DFT results

hexagonal KC6 (P6/mmm) by DFT (r2SCAN) => incompressibility 116 GPa
orthorhombic Zn2AsI (Pna2_1) by DFT (r2SCAN) => incompressibility 39 GPa
tetragonal Na2BaO (I4/mmm) by DFT (r2SCAN) => incompressibility 18 GPa
cubic Ba3LaTi4O12 (Im-3m) by r2SCAN+U => incompressibility 186 GPa
CrTaO4 (P2/c) by r2SCAN+U => incompressibility 224 GPa; vs experiment: CrTaO4 (alloy, P42/mnm): bulk modulus 181 GPa
hexagonal V9ON8 (P-6m2) by DFT (r2SCAN) => incompressibility 349 GPa
tetragonal Ti3N5 (P4/nmm) by DFT (r2SCAN) => incompressibility 79 GPa
rhombohedral HfSnO3 (R-3) by r2SCAN+rVV10 => incompressibility 41 GPa